Computed values

At the revPBE level, the (111) beta-Co surface (4.0 Å film) (remark: doubtful: it includes the strain energy of another functional's geometry) shows a surface energy of 2.2 J/m². When Co (Fm-3m) is measured, the mean surface energy is 2.282 J/m² (high temperature, near melting point). According to DFT (PBE), the (112̄0) rhombohedral MoB₂ surface (7.5 Å film) has a density of states within about 0.2 eV of the Fermi level of 0.457 states/eV per atom. According to SevenNet-l3i5 (machine-learned potential), Bi₅SbAs₆ in Cm has a bulk modulus of 26 GPa. At the DFT (PBE) level, a sheet of BiIn2SbTe6 shows a lattice constant a of 4.335 Å, a lattice constant b of 7.473 Å and a height between the outermost atoms of 7.324 Å. According to DFT (PBE), the (11-20) surface of MgZn4S5 in R3m (5.8 Å film) has a surface energy of 0.4 J/m². At the DFT (PBEsol) level, L21 ScAu₂In shows a volume of 19 Å³ per atom. As measured, ScAu2In (Fm-3m) has a volume of 18.73 Å³/atom (diffraction). At the DFT (PBE) level, Cu₂BrCl in Cm shows a density of 4.646 g/cm³, a mean distance to the nearest neighbour of 2.374 Å, a lattice constant a of 6.813 Å, a lattice constant b of 11.77 Å, a lattice constant c of 6.482 Å and a β of the conventional cell of 90.01 °. According to DFT (PBE), the (111) bcc Fe surface in Im3̄m (14.6 Å film) has a work function of 4.0 eV. In the lab, the (111) surface of Fe (Im-3m) shows a work function of 4.81 eV (bcc, single crystal, (111) face, photoemission). At the PBEsol+D3 level, an Ag atom occupying a Zn lattice site (next to 3 Se and 1 Te) in Zn₂SeTe in P3m1 (1 in 18) (remark: doubtful: it includes the strain energy of another functional's geometry) shows a substitution energy of 1.4 eV. According to PBE+D3(BJ), NbWS₂Se₂ in P3m1 has a lattice constant a of 3.287 Å and a lattice constant c of 12.35 Å. According to DFT (r2SCAN), Fe₄Ni in Fmmm has a density of states within about 0.4 eV of the Fermi level of 0.736 states/eV per atom, a spin polarisation near the Fermi level of -64.04 % and a largest spin moment on one atom of 2.794 μB. At the PBE0@PBE level, CsCNS in Pnma shows a calculated band gap of 6.3 eV.